First-principles data

[HSEsol] wurtzite InAs in P63mc: calculated bandgap energy = 0.3 eV; vs observed: InAs (wurtzite, P63mc): band gap = 0.48 eV (nanostructure, 10 K, polarized photocurrent spectroscopy)
[r²SCAN] ordered Ge₀.₅Si₂.₅N₄ in Pm, #6, point defect v(N)[0] (site 2 of 8), 28-atom cell, from the pure elements: formation enthalpy = 4.7 eV
[HSE06] PrH₃O₃ in P6₃/m, #176: calculated bandgap energy = 4.6 eV
[GGA-PBEsol] Sc₄Y₂AlGaN₈ in Fmmm, #69: mean separation ⟨d⟩ between aluminum and its 6 closest neighbors = 2.141 Å